| Compound | Space group | System | Method | Volume [Å³/atom] | experiment |
|---|---|---|---|---|---|
| FePd₂PtNi₄ | No. 6 | - | DFT-r2SCAN | 12.6 | - |
| Ga₄NP₃ | No. 156 | P = 12 GPa | DFT-PBEsol | 16.1 | - |
| Ga₂Al₂BAs₅ | No. 8 | Cm-type order, 53% pairs of dissimilar atoms | DFT-HSE06 | 20.8 | - |
| Pt2Zr2O | P4/mmm | - | DFT-r2SCAN | 15.9 | - |
| Hf₂Ti₃CN₄ | No. 107 | -3% (110) biaxial strain | CHGNet 0.3.0 (machine-learned potential) | 10.3 | - |
| Au₂Cu | No. 63 | +2% (001) biaxial strain | PET-MAD-S 1.6 (machine-learned potential) | 16.0 | - |
| TaNbCo₆ | No. 25 | - | DFT-r2SCAN | 12.3 | - |
| tetragonal copper nitroprusside (FeCuC₅N₆O) | - | +1.6% (110) biaxial strain | MACE-MPA-0 (machine-learned potential) | 20.3 | - |
| wurtzite-derived Mg₂SbN₃ | - | - | PET-OMat-S+D3(BJ) (machine-learned potential) | 13.5 | - |
| PbZrSe₃ | No. 221 | - | DFT-PBEsol | 27.5 | - |
| CaAgAsS₄ | No. 82 | - | DFT-PBEsol | 26.6 | - |
| Ce₂ZnNiN | No. 123 | - | MACE-MPA-0 (machine-learned potential) | 18.4 | - |
| Sr₃MnN₃ | No. 176 | +0.5% (0001) biaxial strain | PET-OMat-S (machine-learned potential) | 19.7 | - |
| Cu3AsS4 | I-42m | at 6 GPa | PET-MAD-S 1.6 (machine-learned potential) | 17.0 | Cu3AsS4 (Pmn21) at ambient pressure: volume = 18.46 Å³/atom (diffraction) |
| NiWO₄ (nickel tungstate) | No. 13 | +2% (010) biaxial strain | DFT-r2SCAN | 10.9 | unstrained NiWO4 (P2/c): volume = 10.65 Å³/atom (diffraction) |
| Ti₆CoPt | No. 139 | +1% (001) biaxial strain | DFT-HSE06 | 15.6 | - |
| CaLaAuCu | No. 216 | - | SCAN+rVV10 | 23.6 | - |
| WTa₂Co | No. 166 | - | DFT-PBEsol | 15.6 | - |
| SrCaMg₂Zn₂Ge₄ | No. 21 | +1% [001] uniaxial strain | PET-OMAD-S (machine-learned potential) | 20.7 | - |
| WIr₂Co | No. 38 | - | MS-B86bl | 13.5 | - |
| Co5Al4Ge | P4/mmm | spins alternating (100) planes | DFT-PBEsol | 11.3 | - |
| Ba₂GaNbO₆ | No. 123 | -0.8% [100] uniaxial strain | DFT-r2SCAN | 13.2 | - |
| Ba3FeTa2O9 | P-3m1 | +3% biaxial strain in the (0001) plane | r2SCAN+rVV10 | 14.1 | - |
| Sc2YAlO6 | R-3 | - | DFT-PBEsol | 11.7 | - |